1. Al5P2As3(100) surface [C2], t_film = 8.8 Å: DFT (LDA) ionization potential (IP) 5.00 eV
2. tungsten dinitride(10-11) surface [P6422], t_film = 15.8 Å: DFT-PBEsol ionization potential (IP) 5.22 eV
3. Sc2Se2Te(100) surface [Immm], t_film = 3.9 Å: HSEsol ionization potential (IP) 5.93 eV
4. Cd2HgO3 [R-3m], (11-20) surface, 6.8 Å film: DFT-r2SCAN ionization potential (IP) 5.29 eV
5. In6TeS2Se3 [Cm], 2D sheet, layer count 2: HSE06+D3(BJ) (remark: doubtful) ionization potential (IP) 5.99 eV
6. AuLiS2(100) surface [C2/m], t_film = 13.4 Å: SCAN ionization potential (IP) 6.22 eV
7. Ag5F3Br2(100) surface [C2/m], t_film = 10.3 Å: HSEsol+SOC ionization potential (IP) 6.60 eV
8. SrO4Cl2 [Ccce], 2D sheet, 1-layer slab: PBEsol+D3 ionization potential (IP) 4.76 eV
9. La3NPBi(010) surface [P21/m], t_film = 8.6 Å: DFT-HSE06 ionization potential (IP) 3.16 eV
10. Li3Cs2I5(010) surface [C2/m], t_film = 7.0 Å: DFT (LDA) ionization potential (IP) 5.13 eV
11. CsReCl6 [R-3], (11-20) surface, 4.7 Å film: DFT-HSE06 ionization potential (IP) 7.30 eV
12. Pb2K2AsSb(11-20) surface [P3m1], t_film = 6.6 Å: HISS ionization potential (IP) 3.77 eV
13. diantimony trisulfide [P-1], 2D sheet, 1-layer slab: DFT (LDA) ionization potential (IP) 5.70 eV
14. SnZrSSe3 [Pm], 2D sheet, layer count 2: HSE06+D3 (remark: doubtful) ionization potential (IP) 6.52 eV
15. rhombohedral BaCeO3 [R-3c], (11-20) surface, 6.2 Å film: DFT-HSE06 ionization potential (IP) 5.93 eV
16. Sc2In2GaN5 [Immm], (010) surface, 6.8 Å film: optB88-vdW ionization potential (IP) 4.44 eV
17. LaH2I [R-3m], sheet, 2 layers: HSEsol ionization potential (IP) 6.45 eV
18. Hf3TiS2Se6 [C2/m], sheet, 1 layer: HSE06+D3 ionization potential (IP) 6.05 eV
19. K2HOBr(100) surface [P21/m], t_film = 12.6 Å: SCAN ionization potential (IP) 4.69 eV
20. RhGaSe3, neutral Se vacancy (next to 1 Ga and 3 Rh) in a sheet, 20-atom cell: DFT-PBEsol (remark: doubtful) ionization potential (IP) 5.17 eV
21. CaZn2P2 [P-3m1], (10-11) surface, 12.3 Å film: DFT-PBEsol ionization potential (IP) 4.80 eV; vs observed: CaZn2P2 (P-3m1): ionisation energy 5 eV (powder, photoelectron yield spectroscopy)
22. In2PAs(100) surface [Pca21], t_film = 10.9 Å: HSEsol ionization potential (IP) 5.34 eV
23. Al2In3Sb5(100) surface [I-4m2], t_film = 9.0 Å: DFT-HSE06 ionization potential (IP) 4.99 eV
24. Sn4PbSeTe4(100) surface [I4/mmm], t_film = 8.8 Å: DFT-HSE06 ionization potential (IP) 4.72 eV
25. CaHOF(100) surface [Pmn21], t_film = 5.3 Å: r2SCAN+rVV10 ionization potential (IP) 5.34 eV
26. Bi2ScSbSe6 [Cm], 2D sheet, 1-layer slab: HSE06+D3 (remark: doubtful) ionization potential (IP) 6.06 eV
27. Ti2PbO5(100) surface [Pmmn], t_film = 3.7 Å: DFT-PBEsol ionization potential (IP) 6.15 eV
28. CoSb2-type rhodium diphosphide(100) surface, t_film = 15.8 Å: optB88-vdW ionization potential (IP) 5.43 eV
29. gallium(III) arsenate(110) surface [C2221], t_film = 5.0 Å: DFT-r2SCAN ionization potential (IP) 8.76 eV
30. CaSr5O6(010) surface [C2/m], t_film = 10.8 Å: r2SCAN+D3(BJ) ionization potential (IP) 3.14 eV
31. CdIn4As4Se [R3m], (11-20) surface, 8.6 Å film: DFT-PBEsol ionization potential (IP) 5.04 eV
32. SrTeO4 [P2/c], (010) surface, 12.1 Å film: HISS+SOC ionization potential (IP) 7.32 eV